Computed values

- Cu6In (P4/nmm): DFT-r2SCAN magnetization M 0.00 μB/atom
- SmScS3 (Cmcm): r2SCAN+rVV10 (remark: 4f moments left out) magnetization M 0.00 μB/atom
- CdZnSb2 (P21/m): HSE06 with spin-orbit coupling E_g (HSE06+SOC) 0.09 eV, E_inv (HSE06, negative for inverted bands) 0.15 eV
- Cs12TiPb5Sn3S4 (P1): r2SCAN+rVV10 atomic volume 44.4 Å³ per atom
- ScSiBi4 (P21/m): r2SCAN+rVV10 atomic volume 27.6 Å³ per atom
- Cr3SnS3 (Cm): DFT-r2SCAN maximum local magnetic moment 3.41 μB, μ_0M_s 0.00 T, modulus of the electron spin polarization P(E_F) 0.00 %, energy advantage of parallel spin alignment over the best alternative arrangement -97 meV per magnetic atom
- stannite Cu2ZnSiS4 (I-42m): DFT-HSE06 calculated band-gap energy 2.53 eV [experimental value: Cu2ZnSiS4 (α): band gap = 3.0 eV (approximate value)]
- RbN (P4/nmm): DFT-r2SCAN ΔH_f -0.13 eV per atom
- Ta6Co6Al (R-3m): DFT-r2SCAN D_calc 13.67 g/cc, energy relative to competing phases 73 meV/atom, cohesive energy 6.35 eV per atom, DOS(E_F) 0.76 per eV per atom
- Cu2MnAl Heusler alloy (Fm-3m): DFT-r2SCAN atomic volume 12.9 Å³ per atom [experimental value: volume = 13.17 Å³/atom (diffraction)]
- VGe (Pm-3m), treated as non-magnetic: DFT-r2SCAN calculated band-gap energy 0.00 eV
- MoMnC (Pmn21): DFT-r2SCAN maximum local magnetic moment 2.74 μB, μ_0M_s 0.00 T, modulus of the electron spin polarization P(E_F) 0.00 %, energy advantage of parallel spin alignment over the best alternative arrangement -33 meV per magnetic atom